Computed values

C in Fd-3m by GW (G₀W₀@LDA) -> calculated direct band gap 7.387 eV [experiment: smallest direct gap 7.5 eV (diamond, approximate)]
NaNO2 in Imm2, -1.2% biaxial strain in the (100) plane by GW (G₀W₀@PBE) -> calculated direct band gap 6.785 eV [experiment: unstrained NaNO2 (Imm2): optical gap 3.22 eV (77 K, optical absorption onset)]